DFT results

According to PBE, In4ClBr3 [Cmmm] (remark: doubtful) has a reciprocal of the direction-averaged inverse hole effective mass of 0.260 m_0.
According to PBEsol, Sc₂InAl₂N₅ [I4/mmm] (remark: doubtful) has a reciprocal of the direction-averaged inverse hole effective mass of 0.327 m_0.
According to PBE, Bi₂VSbO₈ [I-4] (with the lattice vectors of Bi₂VAsO₈) has a reciprocal of the direction-averaged inverse hole effective mass of 1.220 m_0.
According to GLLB-SC, Na₂OsO₄ [P-62m] (remark: doubtful) has a reciprocal of the direction-averaged inverse hole effective mass of 1.598 m_0.
According to PBEsol, M'-YTaO₄ (under uniaxial strain of -1% in the [010] direction) has a reciprocal of the direction-averaged inverse hole effective mass of 1.944 m_0.
At the GLLB-SC level, Ge5STe4 [Cm] (+2.4% biaxial strain in the (001) plane) shows a reciprocal of the direction-averaged inverse hole effective mass of 0.304 m_0.
At the LAK level, tungstenite (WS₂) [P6₃/mmc] (under uniaxial strain of -1.5% in the [11-20] direction) shows a reciprocal of the direction-averaged inverse hole effective mass of 0.660 m_0. As measured, WS2 (single layer, P63/mmc) has a hole mass of 0.4 m_e (monolayer, film, 110 K, ARPES).
According to PBE, YAlO3 [R32] (+1.2% uniaxial strain along [1-100]) (remark: doubtful) has a reciprocal of the direction-averaged inverse hole effective mass of 1.700 m_0.